Crystal & Space group & System & measured & Theory & Remark & Result \\
\hline
Pt5BaSi & P4/mmm & - & - & time-dependent LDA & - & main EELS peak energy (TDDFT) 29.8 eV \\
InBaTl3I6 & Cmc2_1 & - & - & r²SCAN+rVV10 & - & average volume per atom 42 Å³/atom \\
Hf3TiN2Cl4 & P3m1 & - & - & r²SCAN+rVV10 & - & net spin moment 0.0 μB/atom \\
ThPN & P2_1/m & - & - & HSE06 & - & formation energy from the elements -1.4 eV per atom \\
perovskite TiHoO3 & - & compare: elements & - & RPBE & 4f levels left out & Eg (RPBE) 0.00 eV \\
Ti3O & P6322 & - & Ti3O (P-31c): volume = 13.72 Å³/atom (diffraction) & r2SCAN & - & average volume per atom 14 Å³/atom \\
InGeI5 & P4/n & - & - & r²SCAN+rVV10 & - & formation energy from the elements -0.4 eV per atom \\
KBaN & F-43m & - & - & HSE06 & - & calculated energy band gap 1.3 eV \\
Li2SrTa2O7 & I4/mmm & - & band gap = 3.9 eV (powder, diffuse reflectance) & HSE06 & - & calculated energy band gap 3.7 eV \\
MnCsBr4 & P4/mbm & - & - & r²SCAN+U+rVV10 & - & formation energy from the elements -1.2 eV per atom \\
KRbSiF6 & F-43m & - & - & r2SCAN & - & mass density 3.16 g/cc; ΔE vs. competing phases 5 meV per atom; cohesion energy 4.70 eV per atom \\
CsTaO4H2 & P31m & - & - & GW (G0W0@r²SCAN) & - & calculated energy band gap 5.9 eV \\
Ga3Na8RbP6 & Pnma & - & - & HSE06 & - & calculated energy band gap 1.4 eV \\
GaNb3C2 & R3m & - & - & r2SCAN & - & mass density 7.73 g/cc; ΔE vs. competing phases -12 meV per atom; cohesion energy 6.87 eV per atom; total density of states (TDOS) at EF 0.25 per eV per atom \\
BiIBr2 & C2/m & - & - & HSE06 & - & calculated energy band gap 2.3 eV \\
CuYS2 & P2_12_12_1 & - & - & r2SCAN & - & mass density 4.49 g/cc; ΔE vs. competing phases 52 meV per atom; cohesion energy 5.03 eV per atom \\
Ti3Ga2Ca3O12 & Ia-3d & - & - & r2SCAN & - & εs 12 \\
akimotoite (MgSiO3) & R-3 & - & - & a calculation of effective masses (r²SCAN on HSE06's structure, without spin-orbit coupling) & - & effective hole mass mh* along the direction of smallest mass 2.42 m_0; hole effective mass in the heaviest direction 6.36 m_0; energy separation to the next band at the valence band maximum 0.15 eV; minimum interband spacing to the next-higher band over near-edge electron states 3.44 eV; closest approach in energy of the top valence band to the next lower band around the VBM 0.01 eV \\
Hg2Pd & P4/mmm & - & - & r²SCAN+rVV10 & - & formation energy from the elements -0.2 eV per atom \\
SnNaSb & P6_3mc & - & - & r²SCAN+rVV10 & - & formation energy from the elements -0.3 eV per atom \\
GaScBr6 & P312 & - & - & HSE06 & - & calculated smallest direct gap 3.35 eV \\
Pb2Rh3S2 & R-3m & - & - & r2SCAN & - & net spin moment 0.0 μB/atom \\
LaCd2 & P6/mmm & - & - & PBEsol & - & mass density 7.95 g/cc; total density of states (TDOS) at EF 0.74 per eV per atom \\
Al2Ca3As4 & C2/c & - & - & r²SCAN, of the electrons alone, at long wavelengths & - & RI 2.907; birefringence Δn 0.149 \\